Calculated properties

[hybrid DFT (HSE06)] Ba3Cu2In2O5Se2 (I4/mmm): theoretical band gap E_g = 0.98 eV [experiment: band gap = 1.32 eV (powder, diffuse reflectance)]
[DFT (r2SCAN)] Hf1 Li2 N2 (P-3m1): theoretical band gap E_g = 2.27 eV
[r²SCAN+rVV10] SrIr2P2 (Pnma): theoretical band gap E_g = 0.00 eV
[PBE0] EuAl35ON35 (P3m1): theoretical band gap E_g = 2.93 eV
[hybrid DFT (HSE06)] Al1 Ge1 Na1 O4 (Pna2_1): theoretical band gap E_g = 5.78 eV
[DFT (r2SCAN)] Au2 Hg3 Ir3 Te6 (Cmcm): theoretical band gap E_g = 0.00 eV
[r²SCAN+rVV10] Ag2 Te4 W1 (I-42m): theoretical band gap E_g = 0.63 eV
[DFT (r2SCAN)] Cs1 F4 Gd1 (Cmcm): theoretical band gap E_g = 6.26 eV